Computed values

Task: estimate the PBEsol result for the GeO₄Ti(010) surface (Cmmm) (thickness t = 6.4 Å).
Answer: valence band maximum below the vacuum level 7.88 eV

Task: estimate the LDA result for a (100) slab of Bi₂Se₃ (bismuth selenide) (Pnma) (thickness t = 11.6 Å).
Answer: valence band maximum below the vacuum level 5.41 eV

Q: What does PBEsol give for a sheet of MoSe2?
A: The valence band maximum below the vacuum level is 5.42 eV.

Q: What does PBE+D3(BJ) give for a sheet of AgP2BiSe6 (R-3) (1 layer) (remark: doubtful)?
A: The valence band maximum below the vacuum level is 5.64 eV.

Task: estimate the r2SCAN+rVV10 result for the ordered Sn₀.₅Ge₀.₅O₂(010) surface (Cmmm) (thickness t = 10.0 Å).
Answer: valence band maximum below the vacuum level 7.53 eV

Q: What does HSE06@PBE give for the wurtzite SZn(101̄0) surface (thickness t = 6.6 Å)?
A: The valence band maximum below the vacuum level is 6.79 eV.
As measured, SZn (phase not stated) has an ionisation energy of 7.6 eV.

Task: estimate the PBE+D3(BJ) result for a two-dimensional crystal of BiSb₃Se₂Te₄ (Cm) (2 ML).
Answer: valence band maximum below the vacuum level 4.82 eV

Task: estimate the HSE06 result for the (100) surface of GeSi5 (Imm2) (3.9 Å film, hydrogen-capped).
Answer: valence band maximum below the vacuum level 5.56 eV

Task: estimate the rSCAN result for a two-dimensional crystal of 4H-S₂Sn (1 layer thick).
Answer: valence band maximum below the vacuum level 7.15 eV
In experiments on S2Sn (P-3m1), the ionisation energy is 6.44 eV (single crystal, 300 K, slight surface contamination, possible band bending, XPS).

Q: What does LDA give for a two-dimensional crystal of SnPtS₄ (tin platinum sulfide) (P2/m) (2 ML)?
A: The valence band maximum below the vacuum level is 6.12 eV.

Task: estimate the PBE result for the (001) surface of α-cristobalite SiO2 (P41212) (5.2 Å film).
Answer: valence band maximum below the vacuum level 7.63 eV
As measured, SiO2 (amorphous) has an ionisation energy of 9.4 eV.

Task: estimate the PBE result for the corundum-type In₂O₃(0001) surface (R3̄c) (thickness t = 7.4 Å).
Answer: valence band maximum below the vacuum level 6.60 eV
Experimentally, In2O3 (Ia-3) has an ionisation energy of 8.15 eV.

Q: What does HSE03 give for a two-dimensional crystal of BrCrS (Pmmn) (1 layer thick)?
A: The valence band maximum below the vacuum level is 6.88 eV.

Q: What does PBEsol give for the (010) surface of orthorhombic MgSiN2 (Pna21) (16.2 Å film)?
A: The valence band maximum below the vacuum level is 5.54 eV.

Task: estimate the PBE result for the hexagonal Cl₃Gd(0001) surface (thickness t = 4.1 Å).
Answer: valence band maximum below the vacuum level 8.11 eV

Q: What does HSE06@PBE give for a (101̄0) slab of LiGaS₂ (lithium gallium sulfide) (P3̄m1) (thickness t = 12.2 Å)?
A: The valence band maximum below the vacuum level is 6.85 eV.

Task: estimate the LDA result for the CsCl-type ITl(110) surface (thickness t = 14.9 Å).
Answer: valence band maximum below the vacuum level 5.74 eV
Experiment gives ITl (Cmcm) an ionisation energy of 5.6 eV (p-type).

Q: What does PBEsol give for the (11-20) surface of MgZnO2 (P3m1) (6.5 Å film)?
A: The valence band maximum below the vacuum level is 5.81 eV.

Q: What does LDA give for the (11-20) surface of Pb2SeTe (R-3m) (8.8 Å film)?
A: The valence band maximum below the vacuum level is 4.91 eV.

Q: What does r²SCAN give for the ordered Ge₀.₅Si₀.₅O₂(010) surface (Cmmm) (thickness t = 9.2 Å)?
A: The valence band maximum below the vacuum level is 7.86 eV.

Q: What does vdW-DF give for a two-dimensional crystal of alpha-GeS (4 ML)?
A: The valence band maximum below the vacuum level is 5.10 eV.
Experiment gives GeS (orthorhombic (GeS-type, Pnma)) an ionisation energy of 5.7 eV (photoemission).

Q: What does HSE06 give for the (100) surface of TiO2(B) (C2/m) (11.6 Å film) (remark: doubtful: the cell's symmetry or starting geometry may have kept it from a lower structure)?
A: The valence band maximum below the vacuum level is 7.02 eV.
Measurements on TiO2 (phase not stated) find an ionisation energy of 7.3 eV.

Q: What does HSE06@PBE give for the ordered Cd₀.₅Zn₀.₅Te(112̄0) surface (P3m1) (thickness t = 8.8 Å)?
A: The valence band maximum below the vacuum level is 5.84 eV.

Task: estimate the PBEsol result for a (112̄0) slab of MgSnN₂ (magnesium tin nitride) (P3m1) (thickness t = 5.1 Å).
Answer: valence band maximum below the vacuum level 5.18 eV

Q: What does LDA give for the (110) surface of HfZrO4 (I41/a) (3.6 Å film)?
A: The valence band maximum below the vacuum level is 6.37 eV.

Q: What does PBE give for the ordered PbSe₀.₅S₀.₅(110) surface (P4/mmm) (thickness t = 12.2 Å)?
A: The valence band maximum below the vacuum level is 4.47 eV.

Q: What does HSE06@PBE give for the monoclinic AlGaO₃(100) surface (C2/m) (thickness t = 11.7 Å)?
A: The valence band maximum below the vacuum level is 8.16 eV.

Task: estimate the PBEsol result for the chalcopyrite AgGaS₂(110) surface (I4̄2d) (thickness t = 6.0 Å).
Answer: valence band maximum below the vacuum level 6.01 eV

Task: estimate the LDA result for a film with its surfaces parallel to the (110) planes of AlAs (aluminum arsenide) (approximately 12 Å thick, with P on the outermost As sites).
Answer: valence band maximum below the vacuum level 5.44 eV

Task: estimate the HSE06 result for the (110) surface of zinc-blende SiGe (F-43m) (4.0 Å film, hydrogen-capped).
Answer: valence band maximum below the vacuum level 5.49 eV

Task: estimate the rSCAN result for the (11-20) surface of GaAlAsSb (P3m1) (8.4 Å film).
Answer: valence band maximum below the vacuum level 5.33 eV

Q: What does r²SCAN give for a (111) slab of YB₆ (yttrium boride) (Pm3̄m) (thickness t = 4.7 Å)?
A: The valence band maximum below the vacuum level is 4.58 eV.